With WC, we obtain for rock-salt AlP a DOS within ~0.2 eV of EF of 0.331 states/eV per atom and a ⟨vF⟩ of 6.510 10⁵ m/s.
Calculations on NaSrGa6 in P4/mmm with LDA yield a DOS within ~0.2 eV of EF of 0.457 states/eV per atom.
Calculations on cesium copper gallium chloride (Cs2CuGaCl6) in Fm-3m, #225 with LDA (VWN) (remark: doubtful) yield a DOS within ~0.2 eV of EF of 0.102 states/eV per atom.
Calculations on the Ru-Rh-Ni-Al compound RuRhNi2Al4 in R-3m, #166 with WC yield a DOS within ~0.2 eV of EF of 0.546 states/eV per atom.
With RPBE, we obtain for LiAg2Ga in Fm-3m (on the lattice of LiAg2Al) a DOS within ~0.2 eV of EF of 0.267 states/eV per atom and a ⟨vF⟩ of 12.33 10⁵ m/s.
Calculations on iron germanide (Fe3Ge) in Pm-3m, #221 with WC yield a DOS within ~0.2 eV of EF of 0.747 states/eV per atom, a ⟨vF⟩ of 2.402 10⁵ m/s, a degree of spin polarisation around EF of -60.89 % and a largest on-site spin moment of 2.094 Bohr magnetons. Experimentally, Fe3Ge (Pm-3m) has an ordered moment of 2.2 μB (for Fe, magnetization and Mossbauer spectroscopy).
Calculations on iron cobalt nickel boride (Fe2CoNiB4) in Pm, #6 (+2% (010) biaxial strain) with PBEsol yield a DOS within ~0.2 eV of EF of 0.446 states/eV per atom, a degree of spin polarisation around EF of -48.04 %, a largest on-site spin moment of 0.808 Bohr magnetons and a direction-averaged in-plane stress σip (positive for tension) of 7.918 GPa.
Calculations on NiAs-type MoN in P63/mmc, #194 with rev-vdW-DF2 yield a DOS within ~0.2 eV of EF of 0.480 states/eV per atom and a ⟨vF⟩ of 6.808 10⁵ m/s.
With PBE, we obtain for the Fe-Rh-Co compound Fe2RhCo in Cmcm, #63 (+1.5% (001) biaxial strain) a DOS within ~0.2 eV of EF of 0.920 states/eV per atom, a degree of spin polarisation around EF of -71.97 %, a largest on-site spin moment of 2.972 Bohr magnetons and a direction-averaged in-plane stress σip (positive for tension) of 4.713 GPa.
With PBEsol, we obtain for iron nickel telluride (FeNiTe2) in P-3m1, #164 a DOS within ~0.2 eV of EF of 0.943 states/eV per atom and a ⟨vF⟩ of 3.016 10⁵ m/s.
With PBEsol, we obtain for O3-NaS2V (remark: not the ground state) a DOS within ~0.2 eV of EF of 1.049 states/eV per atom, a ⟨vF⟩ of 0.838 10⁵ m/s, a degree of spin polarisation around EF of 99.09 % and a largest on-site spin moment of 1.827 Bohr magnetons.
Calculations on Si5C4Sn in R3m (at 15 GPa) with GFN1-xTB (tight binding) yield a DOS within ~0.2 eV of EF of 0.308 states/eV per atom.
Calculations on Al with rSCAN yield a DOS within ~0.2 eV of EF of 0.357 states/eV per atom and a ⟨vF⟩ of 15.41 10⁵ m/s.
Calculations on TiW2S3Se3 in P3m1 with PBEsol yield a DOS within ~0.2 eV of EF of 0.339 states/eV per atom.
With PBE, we obtain for GePt4Si3 in Pm, #6 (ε_[010] = +0.5%, uniaxial) a DOS within ~0.2 eV of EF of 0.245 states/eV per atom, a strain energy per atom of 0.157 meV/atom and a uniaxial stress (tension positive) of 0.610 GPa.
Calculations on lead bismuth vanadium oxide (Pb2BiVO6) in P4/mmm, #123 (under 4 GPa pressure) with PBEsol (remark: not the ground state) yield a DOS within ~0.2 eV of EF of 0.244 states/eV per atom, a degree of spin polarisation around EF of 77.15 % and a largest on-site spin moment of 0.966 Bohr magnetons.
With MS2, we obtain for antiperovskite BPbSc3 a DOS within ~0.2 eV of EF of 0.230 states/eV per atom.
Calculations on calcium iron tantalum oxide (Ca2FeTaO6) in P4/mmm, #123 with PBE yield a DOS within ~0.2 eV of EF of 0.286 states/eV per atom, a degree of spin polarisation around EF of -48.12 % and a largest on-site spin moment of 3.052 Bohr magnetons.
With PBE, we obtain for indium gallium antimonide (InGaSb2) in Pmmn, #59 a DOS within ~0.2 eV of EF of 0.511 states/eV per atom.
With LAK, we obtain for Bi2I2NbSb in P-6m2, #187 a DOS within ~0.2 eV of EF of 0.648 states/eV per atom.
With r2SCAN, we obtain for Lu in P63/mmc a DOS within ~0.2 eV of EF of 1.666 states/eV per atom and a ⟨vF⟩ of 2.984 10⁵ m/s.
Calculations on cobalt germanide (CoGe) in R-3m, #166 (+0.5% (11-20) biaxial strain) with rev-vdW-DF2 yield a DOS within ~0.2 eV of EF of 0.843 states/eV per atom, a ⟨vF⟩ of 3.432 10⁵ m/s, a degree of spin polarisation around EF of -18.40 % and a largest on-site spin moment of 0.240 Bohr magnetons.
With PBEsol, we obtain for lithium scandium zinc germanide (LiScZn4Ge4) in P4mm, #99 (cell parameters taken from LiLaZn4Ge4) a DOS within ~0.2 eV of EF of 0.279 states/eV per atom.
With SCAN, we obtain for B2Mo3P2W3 in Amm2, #38 (+1% (001) biaxial strain) a DOS within ~0.2 eV of EF of 0.512 states/eV per atom.